Computed values

compound  symmetry  case  method  remark  result  experiment
cubic Ba2GaO6Sb  Fm-3m  -  HSE06  -  ΔH_f -2.28 eV/atom  -
tetragonal Cl4GeLi2  I4/mmm  -  LDA  -  computed minimum direct energy gap 1.347 eV  -
trigonal Bi2Ga2S5  P-3m1  -  MACE-MPA-0 (machine-learned potential)  doubtful: it includes the strain energy of another functional's geometry  ΔH_f -0.35 eV/atom  -
tetragonal AgSiZr  I4/mmm  -  PBEsol  -  V/N 17.3 Å³/atom  -
La2ScInO6  C2/m  -  HSE06  -  calculated density 6.493 g/cm^3; mean nearest-neighbour (NN) spacing 2.145 Å; a 10.03 Å; length of lattice vector b 5.757 Å; cell parameter along the c axis 5.753 Å; conventional unit-cell parameter β 124.8 degrees  -
ScO2  C2/m  -1.2% biaxial strain in the (001) plane  SevenNet-l3i5+D3(BJ) (machine-learned potential)  -  V/N 10.5 Å³/atom  -
Pb4HgS4Te  I4/m  -  r²SCAN  -  V/N 27.2 Å³/atom  -
rhombohedral AuNi2Sn4  R-3m  at p = 2.5 GPa  PET-OMat-S (machine-learned potential)  -  V/N 19.8 Å³/atom  -
rhombohedral MgMn2PbTe4  R3m  keeping the MgHgMn2Te4 lattice  r²SCAN  -  total magnetic moment per atom 1.25 μB per atom  -
tetragonal Ba2HfO8Pb4  I4/mmm  -  r²SCAN  -  ΔH_f -2.11 eV/atom  -
rhombohedral AlGa7P2Sb6  R3m  -  PBEsol  -  ΔH_f -0.14 eV/atom  -
monoclinic Ge2H4O2SSe  Pc  at p = 3 GPa  PET-OMAD-S+D3(BJ) (machine-learned potential)  -  V/N 12.0 Å³/atom  -
Ag3Cu2NiSn2  R3m  -  PBEsol  -  V/N 15.9 Å³/atom  -
orthorhombic Ca3OSi  Imma  (010)-plane biaxial strain: -4.5%  r²SCAN  -  d_max from Si to its first coordination shell 3.431 Å; relative change in the (010) interplanar spacing 2.079 %  -
trigonal Al6Cu2MoNb3  P3m1  under +1.5% shear between [11-20] and [0001]  r²SCAN-L  -  average DOS within approximately ±0.4 eV of the Fermi level 0.337 states/eV per atom  -
Au2Pb3  P63/mmc  -  HSE06  -  V/N 27.1 Å³/atom  -
Ga4SbAs3  Cm  -  r²SCAN  -  minimum distance from Ga to its nearest neighbors 2.444 Å; d_max from Ga to its first coordination shell 2.612 Å  -
Co6NiTa2Si2  P3m1  -  SCAN  -  computed band gap E_g 0.00 eV  -
monoclinic AgCuSe4SnZn  C2  C2 site ordering  r²SCAN  -  V/N 24.7 Å³/atom  -
CsPbI3  Cmcm  -  PBEsol  -  ΔH_f -1.20 eV/atom  CsPbI3 (Pnma): formation enthalpy = -538.9 kJ/mol (solution calorimetry in DMSO)
Zr2Ti2S7Se  Cm  at 4 GPa  r²SCAN  -  V/N 20.6 Å³/atom  -
cubic MnSTe  F-43m  -  r²SCAN  -  computed band gap E_g 0.00 eV  -
tetragonal GeMn3Te4  I-42m  -  r²SCAN  not the ground state  largest local magnetic moment (spin contribution) 4.585 μ_B  -
CaTiPb2O6  F-43m  -  OFR2  -  ΔH_f -2.01 eV/atom  -
tetragonal As2BaMn2O  P4/mmm  all spins aligned parallel  MS-B86bl  -  total magnetic moment per atom 1.20 μB per atom  -
Ge3Si3N8  C2  -  r²SCAN  doubtful: two programs disagree under PBEsol  ΔH_f -0.69 eV/atom  -
rhombohedral Co2Cu2Pt  R-3m  -  SevenNet-0 (machine-learned potential)  -  isotropic shear modulus μ (Hill approximation) 54.08 GPa; VRH-averaged elastic modulus E 148.0 GPa; stiffness matrix element C11 300.2 GPa; stiffness matrix element C12 158.9 GPa; stiffness matrix element C13 120.2 GPa; stiffness matrix element C33 290.0 GPa  -
rhombohedral Ag2I6Te  R-3  -  r²SCAN+D3(BJ)  -  electron band mass 1.54 m₀  -
rhombohedral Nb4Rh6Ta3  R-3m  -  PET-OMat-S (machine-learned potential)  -  bulk modulus K 220 GPa  -
cubic BaKP  F-43m  -  HSE06  -  electron band mass 0.27 m₀  -
triclinic Cu2GeS3TeZn  P1  at p = 6 GPa  HSE06  -  computed band gap E_g 1.21 eV  -
orthorhombic Ag2BaO3SeSi  Cmm2  (100)-plane biaxial strain: -1%  HSE06  -  d_max from Ba to its first coordination shell 2.836 Å; relative change in the (100) interplanar spacing 0.910 %  -